Calculated properties

Sr8Pd5Au (I-4); r²SCAN; bulk modulus K: 34 GPa
Fe3Pt (R-3m); r²SCAN; average volume per atom: 13.1 Å^3/atom [lab value: Fe3Pt (Pm-3m): volume = 14.49 Å³/atom (diffraction)]
LaIrPd (Imma); r²SCAN; magnitude of e²qQ/h at the Pd site: 204 MHz; max. NQR freq. (Pd): 60.9 MHz
TiOF2 (P4/mmm); r²SCAN; m*_DOS (electrons): 3.4 mₑ; effective density of states for electrons at room temperature: 1.6e+20 cm⁻³; splitting between the lowest and second-lowest conduction bands: 0.12 eV; hole effective mass: 1.0 mₑ; effective hole mass for density of states calculations: 6.3 mₑ; effective DOS N_v (T = 300 K): 3.9e+20 cm⁻³
Ca2Bi10O17 (P1); r²SCAN+rVV10; electron band mass: 1.70 mₑ
Mg2WCo5B2 (P4/mbm); r²SCAN; mean Bader basin volume V_Bader of Mg: 5.1 Å³; mean Bader basin volume V_Bader of W: 15.8 Å³; mean Bader basin volume V_Bader of Co: 13.5 Å³; mean Bader basin volume V_Bader of B: 8.4 Å³
Y2Pd3Ga4Al (P-4m2); r²SCAN; volume-normalized absorption cross section of a small nanosphere in water (400–700 nm): 25 μm²/μm³; volume-normalized absorption cross section of a small nanosphere in water (700–1350 nm): 5.1 μm²/μm³
ScHfAl2 (Cmmm); r²SCAN; ω_p: 4.13 eV; v_F,rms: 4.56 ×10⁵ m/s; ρλ: 14.1 ×10⁻¹⁶ Ω m²; lowest Drude plasma frequency: 4.03 eV; maximum plasma frequency: 4.23 eV; electrical resistivity times electron mean free path (ρ·λ) for transport along the best axis: 13.0 ×10⁻¹⁶ Ω m²
LaNiCuZn2 (Imm2); r²SCAN; nearest-neighbour Ni–Zn distance: 2.45 Å; nearest-neighbour Cu–Zn distance: 2.49 Å; nearest-neighbour La–Ni distance: 3.07 Å
C5H15Cl2NPW (P-1); HSE; calculated minimum direct band gap: 3.20 eV; calculated electronic band gap E_g with SOC included: 3.10 eV; calculated spin-orbit-corrected direct band-gap energy: 3.14 eV
ScZrPd2 (Fm-3m); r²SCAN; E_f: -0.74 eV atom⁻¹
Sr2PtSn2 (C2/m), 119Sn Mössbauer spectrum; r²SCAN; mean isomer shift δ with respect to CaSnO3 or SnO2: 1.96 mm/s
Ca10(CO3)(PO4)6 (P1); r²SCAN; calculated minimum direct band gap: 5.89 eV
GaSn2Bi (R3m); r²SCAN+rVV10; real part of the dielectric function at 633 nm: -21; absorptive part ε_2 of the complex permittivity for 633 nm light: 23
Pd3Te4 (R-3m); r²SCAN+rVV10 (remark: metallic, and in good metals electrons carry most of the heat); Pugh ratio (K/G): 2.57; longitudinal acoustic velocity: 3.42 km s⁻¹; transverse speed of sound: 1.73 km s⁻¹; mean sound velocity v_m: 1.94 km s⁻¹; T_Debye: 202 K; minimum lattice thermal conductivity: 0.47 W/m·K
Pt5GaBi (P4/mmm); r²SCAN; mean Bader charge on platinum atoms: -0.36 e; mean Bader charge on gallium atoms: 1.05 e; mean Bader charge on bismuth atoms: 0.77 e
C6H4FeN3O4S (P-1); r²SCAN+rVV10; C45: -0.3 GPa; C46: -0.9 GPa; C56: -0.3 GPa
K2B4O7 (P-1); r²SCAN shifted to the HSE06 gap; n(589 nm, E nearly ⊥ ac): 1.54; refractive index for 589 nm light polarised at an angle of 12° to the a-axis: 1.55; index of refraction at 589 nm almost perpendicular to the ab-plane: 1.57
Ti6Fe5Ir (Cmmm); r²SCAN; E_f: -0.37 eV atom⁻¹
Mg5In (P-62m); r²SCAN; E_f: -0.06 eV atom⁻¹
VWPt4 (P4/mmm); r²SCAN; total magnetic moment per atom: 0.00 Bohr magnetons per atom
CaRuSb2 (P4/nmm); r²SCAN; mean Bader charge on calcium atoms: 1.42 e; mean Bader charge on ruthenium atoms: -0.59 e; mean Bader charge on antimony atoms: -0.41 e
LaMnGe3 (Cmmm); r²SCAN; lanthanum 5d occupation number per atom: 2.2; DOS-weighted average of E − E_F over occupied La 5d states: -2.71 eV; lanthanum 4f occupation number per atom: 0.2; DOS-weighted average of E − E_F over occupied La 4f states: -1.76 eV; manganese 3d occupation number per atom: 5.7; DOS-weighted average of E − E_F over occupied Mn 3d states: -2.86 eV
NbW2Ir3 (P4/mmm), 193Ir Mössbauer spectrum; r²SCAN; average Mössbauer isomer shift (IS) referenced to iridium metal: 0.88 mm/s